Computed values

Compound & Symmetry & Case & Functional & Remark & Result & experimental value \\
\hline
monoclinic Ga$_{3}$PAs$_{2}$ & No. 8 & -2.4% [001] uniaxial strain & PBE+D3(BJ) & - & volume 22.1 Å³ per atom & - \\
hexagonal BiNbC$_{2}$ & No. 186 & under 1 GPa & PBE+D3(BJ) & doubtful: the gap is so narrow that the bands may be inverted & electron effective mass 0.46 mₑ & - \\
tetragonal CsAg$_{2}$In$_{2}$As$_{3}$ & No. 115 & +1.5% equibiaxial strain in (001) & DFT (PBEsol) & - & minimum optical phonon frequency ω$_{min}$ at the Γ point (imaginary modes negative) -87.79 cm-1 & - \\
monoclinic Ag$_{2}$Te & - & -1.5% equibiaxial strain in (001) & r2SCAN meta-GGA & - & longest Te bond length in the first coordination shell 3.144 Å; out-of-plane strain normal to (001) 1.609 % & - \\
In$_{6}$Se$_{5}$S & - & two-dimensional crystal & r²SCAN+D3(BJ) & - & ionisation energy 6.31 eV & - \\
ZrNbCl6 & Fm-3m & - & SevenNet-0 (machine-learned potential) & - & volume 31.0 Å³ per atom & - \\
tetragonal Ta$_{2}$VC$_{3}$ & No. 139 & +1.5% equibiaxial strain in (001) & PET-OMat-S (machine-learned potential) & - & volume 10.9 Å³ per atom & - \\
tetragonal Cr$_{3}$NbN$_{4}$ & No. 123 & with the lattice vectors of Ti$_{3}$NbN$_{4}$ & r²SCAN+rVV10 & - & magnetization M 1.05 μB/atom & - \\
Se & P3121 & - & HSE06 hybrid DFT & - & calculated minimum direct band gap 1.144 eV & smallest direct gap 1.95 eV (at an unstated temperature) \\
orthorhombic LiH$_{2}$N & No. 56 & - & PBE+D3 & doubtful: it includes the strain energy of another functional's geometry & relative energy vs. the I-4 polymorph 18.82 meV atom⁻¹ & - \\
δ-WN & - & -0.75% equibiaxial strain in (0001) & DFT-LDA & - & minimum optical phonon frequency ω$_{min}$ at the Γ point (imaginary modes negative) 503.8 cm-1 & - \\
hcp Pt & No. 194 & +3% equibiaxial strain in (0001) & DFT (PBEsol) & - & out-of-plane strain normal to (0001) -3.554 % & - \\
WSn3STe7 & Pm & on the lattice of WMo3STe7 & rev-vdW-DF2 & - & calculated band gap E$_{g}$ 0.00 eV & - \\
tetragonal ordered Sn$_{0.125}$Si$_{0.375}$Ge$_{0.5}$ & No. 115 & -0.8% [001] uniaxial strain & PET-MAD-S 1.6 (machine-learned potential) & without LO-TO splitting & maximum zone-center phonon frequency (no LO-TO splitting) 397 cm-1 & - \\
cubic CsPbBr3 & Pm-3m & at 1 GPa & revPBE & - & calculated band gap E$_{g}$ 1.78 eV & - \\
rhombohedral YSc$_{2}$GaN$_{4}$ & No. 166 & - & DFT (PBEsol) & - & Voigt–Reuss–Hill shear modulus 102.0 GPa; isotropic Young's modulus in the Voigt–Reuss–Hill (VRH) scheme 261.5 GPa; single-crystal elastic constant C11 364.2 GPa; single-crystal elastic constant C12 134.6 GPa; single-crystal elastic constant C13 99.93 GPa & - \\